Calculated properties

SrSbBiO₆ (No. 149) by AFQMC => cohesive energy (E_coh) 4.363 eV atom⁻¹
Ti₂VSi₂ (No. 127) by PBEsol => calculated band gap E_g 0.0 eV
Zr₂GaSb₃ (No. 115), +2.4% shear, axes [100] and [001] by TPSS => density of states within about 0.2 eV of the Fermi energy 0.373 states/eV per atom
Sc₂PdAu (No. 123) by PBEsol+DMFT => maximum long-time d-shell magnetic moment in the paramagnetic phase 0.007 Bohr magnetons, largest unscreened (instantaneous) d-shell local moment 0.741 Bohr magnetons, quasiparticle mass enhancement factor m*/m_b 1.003
Hf₂Nb₄CN₅ (No. 156) by HSE06 => density of states within about 0.4 eV of the Fermi energy 0.327 states/eV per atom
RbSr₂Ca₃ (No. 123) by PBEsol => E_form 0.1 eV atom⁻¹
CuAg₂Ni₃O₆ (No. 12) by r2SCAN (remark: doubtful) => volume 10 Å³/atom
Ga₄NSb₂As (No. 121) by r2SCAN => volume 22 Å³/atom
Ti₄O₂PSe (No. 187) by MACE-MPA-0 (machine-learned potential) (remark: without LO-TO splitting) => highest-frequency Γ mode without LO–TO splitting 348 1/cm
MgCdSe2 (Pmmn) by PBEsol => max. Γ phonon freq. (computed cell) 221.9 1/cm
cubic perovskite KZnF₃ by r2SCAN (remark: without LO-TO splitting) => highest-frequency Γ mode without LO–TO splitting 426 1/cm [measured: highest zone-centre phonon 408 cm⁻¹ (at room temperature, by infrared reflectivity, on a single crystal)]
NaInS₂ (No. 5) by r2SCAN => unit-cell parameter a 6.367 angstrom, unit cell dimension b 4.361 angstrom, c lattice constant 6.779 angstrom, ρ 3.642 g/cc, nearest-neighbor distance averaged over all atoms 2.571 angstrom, interaxial angle β in the conventional cell 102.0 deg
ordered Mo₃Ge₀.₅Si₀.₅ (No. 200) by HSE06 => density of states within about 0.2 eV of the Fermi energy 0.360 states/eV per atom
Mg₂Pd₃Sb (No. 164) by HSE06 => E_form -0.8 eV atom⁻¹
ordered MgSe₀.₅Te₀.₅ (No. 166) by HSEsol => calculated direct gap E_g,dir 2.044 eV
GeClBr (No. 62) by HSE06 => calculated band gap E_g 3.6 eV